Computed values

Formula & Space group & Case & Theory & Remark & Result & experiment \\
\hline
aluminum tantalum germanide AlTaGe & #129 & fixed MgTaGe cell & r2SCAN & - & mean density of states in a window of roughly ±0.2 eV centred on E_F 0.456 states/eV per atom; directionally averaged bare plasma frequency 4.810 eV; Drude plasma frequency for light polarized in the basal plane 5.374 eV; Drude plasma energy ħω_p along the c axis 3.413 eV; directionally averaged resistivity–mean free path product 13.86 10⁻¹⁶ Ω m²; ρ_0λ within the basal plane 11.43 10⁻¹⁶ Ω m² & - \\
Sc2PdZn intermetallic & #123 & - & PBEsol & - & mean density of states in a window of roughly ±0.4 eV centred on E_F 0.731 states/eV per atom & - \\
Y3Ru2In intermetallic & #123 & - & PET-OMat-S (machine-learned potential) & - & G_Hill 38.38 GPa; modulus of elasticity (Hill average) 99.73 GPa; elastic modulus C11 155.7 GPa; elastic modulus C12 58.77 GPa; elastic modulus C13 49.83 GPa; elastic modulus C33 123.0 GPa & - \\
K2ClBr & P4/mmm & - & TPSS & - & volume per atom 35.9 Å³ per atom & - \\
Ta2O5 & Cmmm & started as Cmmm & HSE06 & - & enthalpy of formation -2.94 eV per atom & Ta2O5 (phase not stated): formation enthalpy -2090 kJ/mol (298 K) \\
MgTiIrZn intermetallic & #216 & - & HSE06 & - & compression modulus 148 GPa & - \\
Zn2Ga2O5 & R3m & +1.5% biaxial strain in the (10-10) plane & HSE06 & without LO-TO splitting & top zone-centre optical mode 688 cm-1 & - \\
magnesium palladium arsenide MgPd2As & #225 & fixed MgPd2Sb cell & r2SCAN-L & - & mean density of states in a window of roughly ±0.2 eV centred on E_F 0.429 states/eV per atom; mean carrier speed at the Fermi energy 5.178 10⁵ m/s & - \\
Sr2Ru4Ge2AsP & #38 & biaxial ε_∥ = +1%, (100) plane & PBEsol & - & volume per atom 18.5 Å³ per atom & - \\
GaAlN2 & P-4m2 & at 7.5 GPa & PBEsol & - & calculated minimum direct energy gap 2.951 eV & - \\
strontium yttrium niobate (Sr2YNbO6) & #12 & - & PBEsol & - & static relative permittivity 41.4 & Sr(Y0.5Nb0.5)O3 (alloy, P21/c): static permittivity 28 (ceramic, at microwave frequency) \\
MgCo2In intermetallic & #225 & - & LDA & - & calculated band gap 0.00 eV & - \\
CdSbP & #5 & - & LDA & doubtful: it includes the strain energy of another functional's geometry & enthalpy of formation 0.04 eV per atom & - \\
cesium scandium sulfide CsScS2 & #194 & pressurized to 1.5 GPa & r2SCAN & without LO-TO splitting & top zone-centre optical mode 372 cm-1 & - \\
CsKAl2Pb2 & P4mm & on the lattice of CsKIn2Pb2 & HSE06 & - & calculated band gap 0.00 eV & - \\
scandium dioxide (ScO2) & #12 & ε_[100] = +3%, uniaxial & BLYP & - & elastic strain energy 6.146 meV/atom; applied uniaxial stress (σ > 0 for tension) 6.342 GPa & - \\
Eu4SSe2Te & #65 & - & HISS & - & maximum spin magnetic moment on a single atom 6.954 μ_B & - \\
dilithium peroxide (LiO) & #136 & - & r2SCAN & - & static relative permittivity 5.5 & - \\
La3SbBiAs & #15 & pressurized to 2 GPa & GAM & - & calculated band gap 0.00 eV & - \\
scandium indium gallium nitride Sc3In3GaN7 & #160 & - & HSE06 & doubtful: it includes the strain energy of another functional's geometry & enthalpy of formation -0.75 eV per atom & - \\
Ga2Al2N3As & #156 & pressurized to 20 GPa & LDA & - & mean density of states in a window of roughly ±0.2 eV centred on E_F 0.237 states/eV per atom & - \\
Sc2InYN4 & P2/m & - & HSE06 & - & calculated minimum direct energy gap 1.863 eV & - \\
cadmium(II) selenide (CdSe) & #160 & - & Stillinger-Weber (force field) & - & volume per atom 27.7 Å³ per atom & CdSe (P63mc): volume 28.05 Å³/atom (diffraction) \\
magnesium dichloride (MgCl2) & #122 & - & PBEsol & doubtful & volume per atom 30.8 Å³ per atom & MgCl2 (P-3m1): volume 22.68 Å³/atom (diffraction) \\
VNi2Ag intermetallic & #123 & - & PBEsol & - & mean density of states in a window of roughly ±0.2 eV centred on E_F 0.979 states/eV per atom & - \\
Y4SeS5 & Cm & - & PET-OMat-S (machine-learned potential) & - & speed of sound (shear waves, polycrystal) 2.767 km/s; Debye temperature (elastic) 306.4 K & - \\
AuInSn intermetallic & #186 & - & PBEsol & - & resistivity ρ at 300 K 20.6 micro-ohm cm & - \\
YScInGa intermetallic & #216 & - & MACE-MPA-0 (machine-learned potential) & without LO-TO splitting & top zone-centre optical mode 158 cm-1 & - \\
LaCu intermetallic & #166 & fixed SrCu cell & PBEsol & - & mean density of states in a window of roughly ±0.2 eV centred on E_F 1.023 states/eV per atom; Drude plasma energy ħω_p along the c axis 2.036 eV; directionally averaged resistivity–mean free path product 23.28 10⁻¹⁶ Ω m²; ρ_0λ within the basal plane 20.19 10⁻¹⁶ Ω m²; c-axis resistivity–mean free path product 33.53 10⁻¹⁶ Ω m² & - \\
Cd5S3Se2 & #119 & - & HSE06 & - & calculated minimum direct energy gap 1.754 eV & - \\
LuZnPO & #166 & fixed LaZnPO cell & r2SCAN & - & calculated minimum direct energy gap 1.118 eV & - \\
Cs2MoOF5 & #107 & biaxial ε_∥ = -2.4%, (001) plane & HSE06 & - & magnetic moment 0.11 μ_B/atom & - \\